Computed values

| formula | symmetry | case | method | remark | result | experiment |
|---|---|---|---|---|---|---|
| CsKGe<sub>2</sub>F<sub>6</sub> | Pm | - | SevenNet-l3i5+D3(BJ) (machine-learned potential) | - | S-wave velocity of the polycrystalline material 1.442 km s⁻¹; Debye temperature derived from elastic moduli 174.6 K | - |
| MgInAlSe<sub>4</sub> (magnesium indium aluminum selenide) | I-4 | under biaxial strain of +1.5% in the (110) plane, other dimensions fixed | DFT (r2SCAN) | without LO-TO splitting | top zone-centre optical mode 358 cm-1 | - |
| V3Pd4 | P6/mmm | - | DFT (LDA) | - | atomic volume 13.4 Å3/atom | - |
| HgZn<sub>3</sub>S<sub>4</sub> (mercury zinc sulfide) | Cm | P = 1 GPa | DFT (r2SCAN) | - | atomic volume 20.8 Å3/atom | - |
| InGaPAs | Pmm2 | uniaxial [001] strain of -2.4% | DFT (r2SCAN) | - | calculated smallest direct gap 0.799 eV | - |
| ZrP<sub>2</sub>O<sub>6</sub>F<sub>2</sub> | P-3m1 | - | HSE06+D3(BJ) | - | elastic stiffness constant C<sub>33</sub> 18.54 GPa; elastic stiffness constant C<sub>44</sub> 26.00 GPa; Hill-averaged Poisson ratio 0.193 | - |
| WAl | P4/mmm | - | HSEsol | - | electronic density of states near the Fermi level (within about 0.2 eV) 0.437 states/eV per atom; Fermi velocity averaged over the Fermi surface 8.822 10⁵ m/s | - |
| intermetallic TiRu<sub>2</sub>RhAl<sub>2</sub> | Cmmm | uniaxial [010] strain of +1.2% | DFT (PBEsol) | - | calculated E<sub>g</sub> 0.00 eV | - |
| Zr2Pt2GaSb | I-42d | +2.4% uniaxial strain along [110] | hybrid DFT (HSE06) | - | calculated smallest direct gap 1.281 eV | - |
| intermetallic MoNi | P4/nmm | - | DFT (r2SCAN) | - | atomic volume 13.1 Å3/atom | - |
| Cs<sub>2</sub>AgAuTe<sub>2</sub> (cesium silver gold telluride) | P-6m2 | - | DFT (r2SCAN) | without LO-TO splitting | top zone-centre optical mode 136 cm-1 | - |
| CdGe<sub>2</sub>SeTe<sub>2</sub> | P3m1 | - | rVV10 | - | atomic volume 27.8 Å3/atom | - |
| Li<sub>2</sub>Mg<sub>2</sub>AlGaO<sub>6</sub> | C2 | - | DFT (r2SCAN) | - | lowest q = 0 optical phonon frequency ν<sub>opt</sub> (minus sign if imaginary) 193.2 cm-1 | - |
| NaLiTa2S4 | P-3m1 | -1.5% biaxial strain in the (0001) plane, other dimensions held | PET-OMAD-S (machine-learned potential) | without LO-TO splitting | top zone-centre optical mode 391 cm-1 | - |
| cubic CaSiO<sub>3</sub> perovskite | - | - | MS-PBEl | - | atomic volume 9.4 Å3/atom | CaSiO3 (P-1): volume 13.36 Å³/atom (diffraction) |
| intermetallic Ru<sub>4</sub>CuPtAl<sub>6</sub> | C2/m | - | DFT (r2SCAN) | - | ΔE<sub>f</sub> -0.83 eV atom⁻¹ | - |